Calculations on BaMo(PO$_4$)$_2$ (P-3) with r2SCAN+U shifted to the HSE06 gap yield an ordinary refractive index at 589 nm of 1.99 and an index of refraction along c at a wavelength of 589 nm of 1.92. Calculations on Na$_6$ZnS$_4$ (sodium zinc sulfide) (P6$_3$mc) with r2SCAN shifted to the HSE06 gap yield an ordinary refractive index at 589 nm of 2.02 and an index of refraction along c at a wavelength of 589 nm of 2.00. Calculations on bismuth ferrite (BiFeO$_3$) (R3m) with r2SCAN+U shifted to the HSE06 gap yield an ordinary refractive index at 589 nm of 2.48 and an index of refraction along c at a wavelength of 589 nm of 2.41. Experimentally, BiFeO3 (rhombohedral 3m perovskite, R3c) has a refractive index of 2.836 (film, 47 nm, at 800 nm, in the basal plane, spectroscopic ellipsometry). Experimentally, BiFeO3 (rhombohedral perovskite, R3c) has a refractive index of 2.6 (at 445 nm, 298 K, approximate peak value, sol-gel film on Si, trace Bi2Fe4O9, spectroscopic ellipsometry). Calculations on Na$_2$CaNpSe$_4$ (sodium calcium neptunium selenide) (P2/m) with r2SCAN+rVV10 shifted to the HSE06 gap yield a refractive index at 589 nm at 39° to the c axis of 2.37, a real part of the refractive index for E ∥ b at 589 nm of 2.60 and a refractive index n at 19° from [100] (λ = 589 nm) of 2.64.